At the DFT (LDA) level, ordered Ca0.5Sr0.5TiO3 in P4/mmm, #123 (P = 12 GPa) shows an a of 3.766 angstrom, a unit-cell edge length c of 7.528 angstrom, a ρ_calc of 4.967 g/cm^3, an average distance from each atom to its closest neighbor of 2.032 angstrom and a mean distance d_avg of the 6 nearest atoms from the Ti site of 1.883 angstrom.
At the DFT-PBE level, LaYGa2O6 in P4/mmm shows an a of 5.486 angstrom, a unit-cell edge length c of 3.871 angstrom, a ρ_calc of 6.603 g/cm^3, an average distance from each atom to its closest neighbor of 2.096 angstrom, a shortest Ga nearest-neighbour distance of 1.935 angstrom and a longest Ga–neighbour distance in the first coordination sphere of 1.940 angstrom.
According to DFT (LDA), PtNi6CuAl8 in Pmmm, #47 (uniaxial [001] strain of -1.5%) has an a of 2.876 angstrom, a lattice parameter b of 5.772 angstrom, a unit-cell edge length c of 11.45 angstrom, a ρ_calc of 7.221 g/cm^3, an average distance from each atom to its closest neighbor of 2.470 angstrom and a shortest Ni nearest-neighbour distance of 2.444 angstrom.
According to DFT-PBE, TaNbTiN3 in P-6m2, #187 (uniaxial [11-20] strain of +1%) has an a of 2.970 angstrom, a unit-cell edge length c of 16.30 angstrom, a ρ_calc of 9.643 g/cm^3, an average distance from each atom to its closest neighbor of 2.175 angstrom, a shortest Ta nearest-neighbour distance of 2.175 angstrom and a longest Ta–neighbour distance in the first coordination sphere of 2.220 angstrom.
At the PBE+D3(BJ) level, TaWMo2Se8 in Pmm2, #25 (+1% isotropic strain within the (010) plane) shows an a of 3.351 angstrom, a lattice parameter b of 12.58 angstrom, a unit-cell edge length c of 5.811 angstrom, a ρ_calc of 8.056 g/cm^3, an average distance from each atom to its closest neighbor of 2.547 angstrom and a shortest Ta nearest-neighbour distance of 2.571 angstrom.
According to DFT-PBE, B2 MgAu in Pm-3m, #221 (+3% isotropic strain within the (111) plane) has an a of 3.351 angstrom, a ρ_calc of 9.776 g/cm^3, an average distance from each atom to its closest neighbor of 2.812 angstrom, a shortest Au nearest-neighbour distance of 2.812 angstrom, a longest Au–neighbour distance in the first coordination sphere of 2.932 angstrom and a strain perpendicular to the (111) plane of -1.708 %. Measurements on unstrained MgAu (Pm-3m) find a = 3.27 Å (diffraction).
According to rev-vdW-DF2, GeSnO2 in P4/nmm (at 2 GPa) has an a of 3.708 angstrom, a unit-cell edge length c of 8.911 angstrom, a ρ_calc of 6.053 g/cm^3, an average distance from each atom to its closest neighbor of 2.132 angstrom, a shortest O nearest-neighbour distance of 2.107 angstrom and a longest O–neighbour distance in the first coordination sphere of 2.208 angstrom.
At the DFT-r2SCAN level, ordered CdS0.25Se0.25Te0.5 in P3m1, #156 (-1.5% isotropic strain within the (0001) plane) shows an a of 4.381 angstrom, a unit-cell edge length c of 14.70 angstrom, a ρ_calc of 5.545 g/cm^3, an average distance from each atom to its closest neighbor of 2.669 angstrom, a shortest Se nearest-neighbour distance of 2.649 angstrom and a longest Se–neighbour distance in the first coordination sphere of 2.671 angstrom.